{"compound": "SrLa2Se4", "space_group": "I-42d", "system": "neutral La monovacancy, μ_La at the La-rich limit", "method": "r²SCAN+rVV10", "defect formation enthalpy ΔH_f [eV]": 8.43}
{"compound": "BiNbO4", "space_group": "Pnna", "system": "(101) surface", "method": "r²SCAN+rVV10", "specific surface energy [J/m^2]": 0.90}
{"compound": "MgNiSb2", "space_group": "P-3m1", "method": "DFT (r2SCAN)", "volume [Å³/atom]": 21.2}
{"compound": "Hg8Zn3ReTe12", "space_group": "P1", "method": "r²SCAN+rVV10", "E_form [eV/atom]": -0.11}
{"compound": "(1 1 0)-oriented A15 Mo3Si surface", "method": "DFT (r2SCAN)", "workfunction [eV]": 4.57}
{"compound": "Hf4GaC2", "space_group": "R-3m", "method": "DFT (r2SCAN)", "crystallographic density D_x [g cm⁻³]": 11.77, "energy relative to the most stable decomposition products [meV/atom]": 72, "cohesive energy [eV/atom]": 7.01, "Fermi-level density of states [per eV per atom]": 0.31}
{"compound": "(0 0 1)-oriented Nb2S3 surface", "space_group": "P21/m", "system": "slab: large", "method": "DFT (r2SCAN)", "energy of hydrogen adsorption with the regularized-restored SCAN (r²SCAN) functional [eV]": -0.24}
{"compound": "Pt3Sn2", "space_group": "Cmcm", "method": "DFT (r2SCAN)", "shear modulus [GPa]": 41, "Young's modulus (Y) [GPa]": 113}
{"compound": "Rh2UO6", "space_group": "P42/mnm", "method": "hybrid DFT (HSE06)", "volume [Å³/atom]": 11.6}
{"compound": "Bi15V16SbO64", "space_group": "I-4m2", "method": "hybrid DFT (HSE06)", "calculated band gap [eV]": 3.51}
{"compound": "(10-11)-oriented YNbN2 surface", "space_group": "P63/mmc", "method": "DFT (r2SCAN)", "specific surface energy [J/m^2]": 2.28}
{"compound": "Ni2SiO4 spinel", "system": "ion: O, by: vacancy, directions: 1", "method": "r²SCAN+U+rVV10 (on a learned potential's structures, which DFT didn't relax again where its forces were small, with any size correction from that potential's own relaxations)", "remark": "here with no correction for the supercell's size", "O vacancy migration barrier along the lowest-energy path [eV]": 1.69}
{"compound": "LiTaO2", "space_group": "P63/mmc", "method": "the study of doping limits (r²SCAN, against HSE06's band edges)", "n-type doping limit below the conduction band minimum [eV]": 1.32}
{"compound": "InSb2Te4", "space_group": "R-3m", "method": "vdW-DF3-opt2", "net spin moment [μB/atom]": 0.00}
{"compound": "Ca3Se2Cl2", "space_group": "R-3m", "method": "an estimate of Ce³⁺'s light (PBEsol ΔSCF and a learned potential's force constants, scaled to measurement)", "estimated E_em (Ce³⁺, 5d→4f) [eV]": 2.69}
{"compound": "Ta5W11", "space_group": "Pm", "method": "r²SCAN+rVV10", "volume [Å³/atom]": 16.3}
{"compound": "Na2Cu4S3", "space_group": "C2/m", "system": "neutral Cu monovacancy, μ_Cu at the Cu-rich limit", "method": "DFT (r2SCAN)", "defect formation enthalpy ΔH_f [eV]": -0.59}
{"compound": "LaIrIn4", "space_group": "Cmcm", "method": "DFT (r2SCAN)", "E_form [eV/atom]": -0.57}
{"compound": "BeAl2SiN4", "space_group": "I-42m", "method": "the study of doping limits (r²SCAN, against HSE06's band edges)", "n-type doping limit below the conduction band minimum [eV]": 0.21, "p-type pinning energy relative to the VBM [eV]": 2.48}
{"compound": "(1 1 0)-oriented LiCaSnN surface", "space_group": "I4mm", "method": "r²SCAN+rVV10", "workfunction [eV]": 3.14}
{"compound": "Ba2Cu2O3", "space_group": "C2/m", "method": "an optimally tuned hybrid with spin-orbit coupling", "calculated band gap [eV]": 4.34}
{"compound": "Pr2Cu5Al5", "space_group": "Pmmm", "method": "DFT (r2SCAN)", "bulk elastic modulus [GPa]": 100}
{"compound": "TiSi2O6", "space_group": "C2", "method": "r²SCAN+rVV10", "volume [Å³/atom]": 13.7}
{"compound": "Cu2SiTe2Se", "space_group": "Cmc21", "system": "interstitial S", "method": "the study of a defect (r²SCAN, against HSE06's band edges)", "E_f(defect) at E_F = (E_V + E_C)/2 for the most favorable chemical potentials [eV]": 2.14, "interstitial E_f at E_F = E_g/2 (elemental chemical potential) [eV]": 1.15}